DFT-HSE06 gives a sheet of BiSbSeTe2 (P2/m) (2 layers) a computed smallest direct gap of 0.857 eV.
revPBE+D3(BJ) gives the (112̄0) facet of rhombohedral In₃Al₂As₂Sb₃ (R3m) (slab thickness = 6.7 Å) a computed smallest direct gap of 0.482 eV.
optB86b-vdW predicts that a 2D sheet of monoclinic SnPtS₂Se₂ (P2/m) (thickness of 2 layers) has a computed smallest direct gap of 1.088 eV.
Measurements on GeSe2 (P21/c) find a band gap of 2.5 eV (crystalline). DFT-HSE06 predicts that tetragonal GeSe₂ (I4̄2d) has a computed smallest direct gap of 2.600 eV.
Measurements on MoO3 (orthorhombic alpha-MoO3, Pnma) find a smallest direct gap of 3.2 eV (nanostructure, diffuse reflectance spectroscopy). PBE0@PBE gives a sheet of MoO3-II (P21/m) (2 layers) a computed smallest direct gap of 4.871 eV.
In the lab, bulk Mg3P2 (Ia-3) shows a band gap of 1.6 eV (approximate value). PBE0@PBE gives the (111) surface of Mg3P2 (Pn-3m) (13.9 Å film) a computed smallest direct gap of 2.707 eV.
DFT-PBEsol gives the (0 0 1) facet of monoclinic CaMgO₄ (P2₁/c) (slab thickness = 10.3 Å) a computed smallest direct gap of 3.199 eV.
Experiment gives RbF (Fm-3m) a band gap of 10.0 eV (approximate value). DFT-HSE06 predicts that rock-salt RbF has a computed smallest direct gap of 7.505 eV.
HSE06@PBE predicts that the (11-20) surface of In3AlN4 (P3m1) (3.4 Å film) has a computed smallest direct gap of 2.398 eV.
As measured, GeO2 (rutile, P42/mnm) has a band gap of 4.68 eV (10 K, optical absorption). PBE+D3(BJ) predicts that orthorhombic GeO₂ (C222₁) has a computed smallest direct gap of 3.505 eV.
DFT-PBEsol gives the (1 0 0) facet of tetragonal GaAlSb₂ (P4̄m2) (slab thickness = 19.6 Å) a computed smallest direct gap of 0.680 eV.
Experimentally, bulk In3PAs2 (alloy, F-43m) has a band gap of 0.7 eV (0 K, transmission edge and photoluminescence). TPSS gives the (010) surface of In3PAs2 (Imm2) (19.2 Å film) a computed smallest direct gap of 0.681 eV.
HSE06@PBE gives a 2D sheet of monoclinic WMoTe₄ (Cm) (number of layers: 1) a computed smallest direct gap of 1.546 eV.
HSE06@PBE gives the (0 0 1) facet of monoclinic ZrS₂ (P2₁/c) (slab thickness = 12.4 Å) a computed smallest direct gap of 2.184 eV.
HSE06@PBE gives the (1 1 0) facet of orthorhombic GeSiO₄ (C222₁) (slab thickness = 5.1 Å) a computed smallest direct gap of 6.035 eV.
Experiment gives bulk ZnSe (wurtzite, P63mc) a band gap of 2.8 eV. HSE06@PBE predicts that the (11-20) surface of wurtzite ZnSe (P63mc) (4.0 Å film) has a computed smallest direct gap of 3.751 eV.